At the r2SCAN+rVV10 level, Ba3AgAu (Pnma) shows a bulk modulus K of 22 GPa.

At the DFT-r2SCAN level, AgNbO₃ (R-3) shows an E_form of -2.1 eV/atom.

According to DFT-r2SCAN, Nb2Pt3 (I4/mmm) has a net magnetization of 0.0 μ_B/atom.

According to DFT-r2SCAN, the (10-13) surface of BaSrAlTaO6 (P63/mmc) has a specific surface energy of 1.5 J m⁻².

At the DFT-r2SCAN level, HeTi8O16 (Cm) shows an E_form of -3.1 eV/atom.

As measured, LaFe4Sb12 (Im-3) has a bulk modulus of 88.9 GPa (polycrystal, experimental value quoted from Recknagel et al.). According to DFT-r2SCAN, filled skutterudite LaFe₄Sb₁₂ has a bulk modulus K of 73 GPa.

At the DFT-HSE06 level, Mg₂SnGeP₄ (Pc) shows a calculated lowest direct bandgap of 2.40 eV and a calculated electronic band gap Eg with SOC included of 2.14 eV.

According to DFT-r2SCAN, NiCuSi (P63/mmc) has a net magnetization of 0.0 μ_B/atom.

As measured, Cr2GeC (211 MAX phase, P63/mmc) has a density of 6.9 g/cm³. At the DFT-r2SCAN level, Cr₂GeC (Cmcm) shows a ρ of 6.51 g/cm³, a formation energy with respect to competing phases of 149 meV/atom, a cohesion energy of 4.51 eV/atom and a total DOS at the Fermi energy of 0.42 per eV per atom.

At the DFT-r2SCAN level, MgTiN₂ (Fdd2) shows a net magnetization of 0.0 μ_B/atom.

At the r2SCAN+D4 level, Hf₂ZrSe₆ (P-3m1) shows a ρ of 6.59 g/cm³ and a formation energy with respect to competing phases of 1 meV/atom.

At the r2SCAN+rVV10 level, AcGa₂ (P6/mmm) shows a net magnetization of 0.0 μ_B/atom.